Calculated properties

NaMn3Fe4O12 in Im-3 was studied in PBE+U, where its total magnetic moment per atom equals 1.50 μ_B/atom.
Within PBE+D3(BJ), ordered TiS1.5Se0.5 in P3m1, #156 is found to have a theoretical density of 3.947 g/cc, a ⟨d_NN⟩ of 2.448 Å, a cell parameter a of 3.344 Å, a c of 11.77 Å and an average of the 6 shortest interatomic distances from the Ti site of 2.462 Å.
Within DFT-PBE, ScAlO3 in R3c (+3% biaxial strain in the (0001) plane, other dimensions held) is found to have a hole effective mass (harmonic mean over directions) of 0.996 m_0, a ΔE vs. the undeformed cell of 26.84 meV per atom and a mean biaxial stress (tension positive) of 13.81 GPa.
When HfN (Fm-3m) is measured, the plasma energy is 8.01 eV (film, 295 K, Drude-Lorentz fit to published optical spectra). Within TPSS, rock-salt HfN in Fm-3m (at 4.5 GPa) is found to have a DOS near E_F (about ±0.2 eV) of 0.300 states/eV per atom, an avg. Fermi velocity v_F of 11.01 10⁵ m/s, a direction-averaged Drude plasma frequency of 9.333 eV and a product of resistivity and electron mean free path, averaged over directions of 6.517 10⁻¹⁶ Ω m².
β-LiAlH4 was studied in HSE06@PBE, where its computed minimum direct band gap equals 4.879 eV.
LiMo3S6 in P-3m1, #164 (at 1.5 GPa) was studied in PBE+D3(BJ), where its volume per atom equals 15.5 Å³ per atom.
Within PET-OMat-S (machine-learned potential), Pd2Au3Bi2Si3 in P2/m (remark: doubtful: it relaxed to a cell whose proportions differ from the given one's by over 8%) is found to have a min. optical phonon freq. at Γ (imag. as negative) of -81.24 cm⁻¹.
Within MACE-MPA-0+D3(BJ) (machine-learned potential), BiSb3SeTe5 in Cm, #8 (-2.4% biaxial strain in the (100) plane) is found to have a volume per atom of 30.6 Å³ per atom.
Within PBE+D3(BJ), ordered CdS0.5Se0.5 in R3m, #160 is found to have a volume per atom of 26.6 Å³ per atom.
Sr2ZrSnO6 in P4/mcc, #124 was studied in DFT (r2SCAN), where its formation energy equals -3.04 eV/atom.
Within DFT (LDA), HfSiC2 in P3m1, #156 (remark: doubtful: it includes the strain energy of another functional's geometry) is found to have a formation energy of -0.08 eV/atom.
Within GLLB-SC, Mg4TiSnO8 in F-43m, #216 (+4.5% shear strain between [110] and [001]) is found to have a computed energy band gap of 5.54 eV.